First-principles data

Task: estimate the DFT-PBE result for tetragonal Cu₂NCl (P4̄m2, No. 115).
Answer: formation energy 0.3 eV per atom

Q: What does DFT (r2SCAN) give for W4AlS8 (F-43m) (remark: doubtful: it includes the strain energy of another functional's geometry)?
A: The formation energy is -0.9 eV per atom.

Q: What does DFT (LDA) give for CdI2-type FeI₂ (remark: doubtful: it includes the strain energy of another functional's geometry)?
A: The formation energy is -0.3 eV per atom.
Experimentally, it has a formation enthalpy of -24.2 kcal/mol, or -0.35 eV/atom (298 K).

Q: What does PBE+D3(BJ) give for MoSeTe (R3m)?
A: The formation energy is -0.5 eV per atom.

Task: estimate the DFT (r2SCAN) result for trigonal Ge₄PbC₃ (P3m1, No. 156) (remark: doubtful: it includes the strain energy of another functional's geometry).
Answer: formation energy 0.8 eV per atom

Task: estimate the DFT-PBEsol result for L12 ScGa₃ (Pm3̄m, No. 221).
Answer: formation energy -0.6 eV per atom

Task: estimate the SevenNet-0 (machine-learned potential) result for hexagonal TiW₃C₂ (P6₃/mmc, No. 194).
Answer: formation energy 0.0 eV per atom

Task: estimate the revPBE result for monoclinic Mo₄FeNiB₄ (C2/m, No. 12).
Answer: formation energy -0.5 eV per atom

Q: What does r²SCAN+rVV10 give for rhombohedral GeCr₂SiTe₆ (R3, No. 146)?
A: The formation energy is -0.3 eV per atom.

Task: estimate the rev-vdW-DF2 result for TiHf3Se2Te6 (P3m1).
Answer: formation energy -0.8 eV per atom

Task: estimate the DFT-PBEsol result for tetragonal SrIn₂Si₂ (P4mm, No. 99).
Answer: formation energy 0.0 eV per atom

Q: What does DFT-PBEsol give for LaAgSb2 (P4/nmm)?
A: The formation energy is -0.8 eV per atom.

Q: What does DFT-PBE give for monoclinic CaHfAg₇Hg₃ (Pm, No. 6) (remark: doubtful: it includes the strain energy of another functional's geometry)?
A: The formation energy is 0.0 eV per atom.

Task: estimate the MACE-MPA-0 (machine-learned potential) result for hexagonal CsInO₂ (P6₃/mmc, No. 194).
Answer: formation energy -1.5 eV per atom

Task: estimate the DFT-PBE result for TaCr2 (Fd-3m).
Answer: formation energy -0.1 eV per atom
In experiments on it, the formation enthalpy is -27 kJ/mol (at 298 K, from earlier thermochemical measurements).

Q: What does DFT-PBEsol give for monoclinic TaNb₂P₃ (P2/m, No. 10)?
A: The formation energy is -0.6 eV per atom.

Q: What does r²SCAN+rVV10 give for monoclinic ZrPtSe₂Te₂ (P2/m, No. 10) (remark: doubtful: it includes the strain energy of another functional's geometry)?
A: The formation energy is -0.8 eV per atom.

Task: estimate the DFT-PBEsol result for cubic Ti₄CN₃ (Pm3̄m, No. 221).
Answer: formation energy -1.7 eV per atom

Q: What does DFT-PBEsol give for Ag2SiF6 (Fm-3m)?
A: The formation energy is -2.2 eV per atom.

Q: What does DFT-PBE give for monoclinic InSc₃O₆ (Cm, No. 8)?
A: The formation energy is -2.9 eV per atom.

Q: What does SevenNet-0 (machine-learned potential) give for orthorhombic Al₂GaBNP₃ (Amm2, No. 38)?
A: The formation energy is -0.4 eV per atom.

Q: What does PET-OMat-S (machine-learned potential) give for tetragonal LuAlN₂ (P4/mmm, No. 123)?
A: The formation energy is -1.3 eV per atom.

Task: estimate the DFT-PBEsol result for orthorhombic Pb₃STe₂ (Cmmm, No. 65).
Answer: formation energy -0.4 eV per atom

Q: What does SCAN give for tetragonal PbAl₂TiO₆ (P4/mmm, No. 123)?
A: The formation energy is -2.5 eV per atom.